When a neutral Cs monovacancy (V(Cs)) (3-fold site) in AgCs5Se3 [No. 157] (supercell of 27 atoms) is calculated with DFT (PBE), the computed widest DOS gap near the Fermi level E_F is 0.966 eV and the computed energy separation between the highest filled and lowest empty states is 0.021 eV.

When a neutral O monovacancy (V(O)) (next to 1 Si) in ordered Sn0.75Si0.25O2 [No. 65] (supercell of 24 atoms) is calculated with HSE06+D3(BJ), the computed widest DOS gap near the Fermi level E_F is 2.989 eV and the computed energy separation between the highest filled and lowest empty states is 2.989 eV.

We ran PBE+D3(BJ) on T2-Al2C2Mg and found that its computed widest DOS gap near the Fermi level E_F is 1.696 eV and its computed energy separation between the highest filled and lowest empty states is 1.696 eV.

We ran DFT (PBEsol) on an As-on-S substitution (As(S)) in Li3NbS4 [No. 215] (on 1 of 16 sublattice sites) and found that its computed widest DOS gap near the Fermi level E_F is 1.901 eV and its computed energy separation between the highest filled and lowest empty states is 0.000 eV.

When a neutral Se monovacancy (V(Se)) in Cd4SSeTe2 [No. 160] (supercell of 32 atoms) is calculated with r2SCAN meta-GGA, the computed widest DOS gap near the Fermi level E_F is 0.686 eV and the computed energy separation between the highest filled and lowest empty states is 0.686 eV.

We ran PBE0 on a neutral Si self-interstitial (Si(i)) in open-framework silicon (Si24) (supercell of 36 atoms) and found that its computed widest DOS gap near the Fermi level E_F is 0.256 eV and its computed energy separation between the highest filled and lowest empty states is 0.000 eV. In the lab, undoped Si (Si24, orthorhombic, Cmcm) shows a band gap of 1.3 eV (direct, approximate value).

We ran PW91 on a 2D form of BiSbSeTe2 and found that its computed widest DOS gap near the Fermi level E_F is 0.749 eV and its computed energy separation between the highest filled and lowest empty states is 0.749 eV.

When a neutral C-on-Si antisite (site 4 of 5) in SnSi5C6 [P3m1] (48-atom cell) is calculated with GFN1-xTB (tight binding), the computed widest DOS gap near the Fermi level E_F is 1.626 eV and the computed energy separation between the highest filled and lowest empty states is 1.626 eV.

We ran DFT (PBE) on a C-on-N substitution (C(N)) in a sheet of BN (boron nitride) (with 11.1% carbon) and found that its computed widest DOS gap near the Fermi level E_F is 3.331 eV and its computed energy separation between the highest filled and lowest empty states is 0.500 eV.

We ran DFT (PBE) on a 2D form of ordered GeS0.25Se0.75 and found that its computed widest DOS gap near the Fermi level E_F is 0.976 eV and its computed energy separation between the highest filled and lowest empty states is 0.976 eV.

We ran mBJ on hexagonal lithium peroxide [No. 194] and found that its computed widest DOS gap near the Fermi level E_F is 4.563 eV and its computed energy separation between the highest filled and lowest empty states is 4.563 eV. In experiments on it, the optical gap is 3.0 eV (powder, 295 K, UV/Vis diffuse reflectance).

We ran HSE06 hybrid DFT on a neutral Pt monovacancy (V(Pt)) in a sheet of PtS2 (platinum disulfide) (with +2% equibiaxial in-plane strain applied to a 36-atom cell) and found that its computed widest DOS gap near the Fermi level E_F is 1.447 eV and its computed energy separation between the highest filled and lowest empty states is 1.447 eV.